- monoclinic Ga2SSe2 (Cc, monoclinic): B3LYP theoretical width of the largest electronic gap close to E_F 2.826 eV, theoretical energy of the lowest unoccupied state relative to the highest occupied state 2.826 eV
- triclinic MgCd2ZnTe4 (P1, triclinic): HSE06 theoretical width of the largest electronic gap close to E_F 2.095 eV, theoretical energy of the lowest unoccupied state relative to the highest occupied state 2.095 eV
- B5P2As2Sb (Imm2), Ga substituting for B (next to 2 As and 2 Sb), 1 in 25: HSE06 theoretical width of the largest electronic gap close to E_F 0.847 eV, theoretical energy of the lowest unoccupied state relative to the highest occupied state 0.847 eV
- monoclinic BaPd2S4 (P21/m, monoclinic), Bi_S center (next to 1 S), substituted fraction x = 1/16: HSE06 theoretical width of the largest electronic gap close to E_F 0.429 eV, theoretical energy of the lowest unoccupied state relative to the highest occupied state 0.429 eV, cell spin magnetic moment 1 μB, largest single-site spin moment (m_max) 0.259 μB
- trigonal CdHg3Zn2S6 (P3m1, trigonal): PBEsol theoretical width of the largest electronic gap close to E_F 0.201 eV, theoretical energy of the lowest unoccupied state relative to the highest occupied state 0.201 eV
- rhombohedral Cd4S3Se (R3m, rhombohedral): LDA theoretical width of the largest electronic gap close to E_F 0.637 eV, theoretical energy of the lowest unoccupied state relative to the highest occupied state 0.637 eV
- zircon GdVO4: EV93 theoretical width of the largest electronic gap close to E_F 3.163 eV, theoretical energy of the lowest unoccupied state relative to the highest occupied state 3.163 eV
- chalcopyrite AgGaSe2 (I-42d, tetragonal), Hg_Ag center, Hg doping level: 25%: TASK theoretical width of the largest electronic gap close to E_F 0.790 eV, theoretical energy of the lowest unoccupied state relative to the highest occupied state 0.000 eV; vs experimental value: undoped AgGaSe2 (I-42d): band gap = 1.7 eV (optical absorption edge)
- tetragonal Hg3Zn4S7 (I-4m2, tetragonal): PBEsol theoretical width of the largest electronic gap close to E_F 0.636 eV, theoretical energy of the lowest unoccupied state relative to the highest occupied state 0.636 eV
- BiSbOS2 (Cmme): DD-RSH-CAM theoretical width of the largest electronic gap close to E_F 0.269 eV, theoretical energy of the lowest unoccupied state relative to the highest occupied state 0.269 eV
- Cu2CdGeTe4 (I-42m), Lu substituting for Cd, 1 in 4: HSEsol theoretical width of the largest electronic gap close to E_F 0.344 eV, theoretical energy of the lowest unoccupied state relative to the highest occupied state 0.000 eV
- cubic Bi2Pt2O7 (Fd-3m, cubic), Ga_Pt center, substituted fraction x = 1/8: r2SCAN+rVV10 theoretical width of the largest electronic gap close to E_F 1.072 eV, theoretical energy of the lowest unoccupied state relative to the highest occupied state 0.000 eV